DFT results

AgAu3Sn (space group Cm) was studied in r²SCAN, where its ΔEf equals -0.03 eV atom⁻¹.
Within LDA, AuIrSe₂ (space group No. 166) is found to have a ΔEf of 0.07 eV atom⁻¹.
Within r2SCAN+rVV10, MgCuO₂ (space group No. 67) is found to have a ΔEf of -1.86 eV atom⁻¹.
Within PET-OMat-S (machine-learned potential), HfLiZn (space group No. 187) is found to have a ΔEf of 0.02 eV atom⁻¹.
ordered CdSe₀.₂₅Te₀.₇₅ (space group No. 121) was studied in r2SCAN+D3(BJ)-ATM, where its ΔEf equals -0.58 eV atom⁻¹.
Sc₂Si (space group No. 164) was studied in optPBE-vdW, where its ΔEf equals -0.17 eV atom⁻¹.
YPd₂Ge₂ (space group No. 139) was studied in HSE, where its ΔEf equals -0.96 eV atom⁻¹.
Within GGA-PBEsol, CaNi₂Si (space group No. 166) is found to have a ΔEf of -0.56 eV atom⁻¹.
KBSiS₄ (space group No. 82) was studied in PET-OMAD-S (machine-learned potential), where its ΔEf equals -0.70 eV atom⁻¹.
Ag₂HgBr₂I₂ (space group No. 1) was studied in TM (remark: doubtful: it includes the strain energy of another functional's geometry), where its ΔEf equals -0.38 eV atom⁻¹.
Ga₂Al₃O₈ (space group No. 12) was studied in LDA, where its ΔEf equals -2.88 eV atom⁻¹.
Within HSE, BaIn2O4 (space group P6322) is found to have a ΔEf of -1.77 eV atom⁻¹.
Ta₅Mo (space group No. 65) was studied in PET-OMat-S (machine-learned potential), where its ΔEf equals -0.05 eV atom⁻¹.
Within LAK, MgScHf (space group No. 107) is found to have a ΔEf of -0.01 eV atom⁻¹.
LaYGeSe (space group No. 160) was studied in WC (remark: doubtful: it includes the strain energy of another functional's geometry), where its ΔEf equals -1.44 eV atom⁻¹.
GaAt3 (space group C2/m) was studied in LDA, where its ΔEf equals -0.42 eV atom⁻¹.
Rb₄Br₂IClF₄ (space group No. 38) was studied in r2SCAN+SOC, where its ΔEf equals -2.01 eV atom⁻¹.
Within MACE-MPA-0 (machine-learned potential), Ti3Te (space group Pm-3m) is found to have a ΔEf of -0.29 eV atom⁻¹.
SrCa₅O₆ (space group No. 12) was studied in HSE, where its ΔEf equals -2.94 eV atom⁻¹.
Within GGA-PBEsol, YPt2Ag3 (space group Imm2) is found to have a ΔEf of -0.45 eV atom⁻¹.
Ta₂Ni (space group No. 139) was studied in HSE, where its ΔEf equals -0.06 eV atom⁻¹.
ZrAuIn (space group No. 216) was studied in RPA@r2SCAN, where its ΔEf equals -0.51 eV atom⁻¹.
Ca₂PN₃ (space group No. 36) was studied in GGA-PBEsol, where its ΔEf equals -1.19 eV atom⁻¹.
Within MACE-MPA-0 (machine-learned potential), Y₂Al (space group No. 140) is found to have a ΔEf of -0.28 eV atom⁻¹.
In3AsS3 (space group Cm) was studied in AM05, where its ΔEf equals -0.42 eV atom⁻¹.
Rb₂CdThSe₄ (space group No. 10) was studied in r2SCAN+D3(BJ)+SOC, where its ΔEf equals -1.53 eV atom⁻¹.
Zr3V2Zn (space group P4/mmm) was studied in r²SCAN (remark: not the ground state; doubtful), where its ΔEf equals 0.06 eV atom⁻¹.
Mn₂AlGe (space group No. 107) was studied in GGA-PBEsol, where its ΔEf equals -0.23 eV atom⁻¹.
TlSeO3F (space group P21/m) was studied in r2SCAN+D3(BJ), where its ΔEf equals -1.09 eV atom⁻¹.
Within GGA-PBEsol, WNb2Al9 (space group Fmmm) is found to have a ΔEf of -0.32 eV atom⁻¹.
ordered Hg₀.₅Cd₀.₅S₀.₅Se₀.₅ (space group No. 160) was studied in LDA, where its ΔEf equals -0.42 eV atom⁻¹.
Within mBEEF, Ni₂CuAl (space group No. 139) is found to have a ΔEf of -0.45 eV atom⁻¹. When Ni2CuAl (alloy, Pm-3m) is measured, the formation enthalpy is -155.6 kJ/mol, or -0.4032 eV/atom (high-temperature direct reaction calorimetry).